Simulation summary

| Formula | Space group | Case | Method | V/N [Å^3/atom] | experimental value |
|---|---|---|---|---|---|
| uranium arsenide | Pm3̄m | - | r2SCAN | 22.1 | UAs (Fm-3m): volume = 23.96 Å³/atom (diffraction) |
| lanthanum arsenate | I4₁/amd | (001) in-plane biaxial strain of -1% | r2SCAN | 14.8 | - |
| β-tetrathiafulvalene (C₆H₄S₄) | - | 4 GPa | rVV10 | 12.0 | C6H4S4 (P-1) at ambient pressure: volume = 14.46 Å³/atom (100 K, diffraction) |
| nickel telluride (NiTe₅) | Cmmm | - | r2SCAN | 30.9 | - |
| intermetallic Al₂NbW₅ | Cmmm | - | PBEsol | 15.6 | - |
| C₄MnNSe₅ | C2/c | - | rVV10 | 24.4 | - |
| Hf₃GeO | Cmcm | - | r2SCAN | 16.0 | - |
| tantalum gallium silicide (Ta₂GaSi) | P6₃/mmc | - | optB88-vdW | 17.7 | - |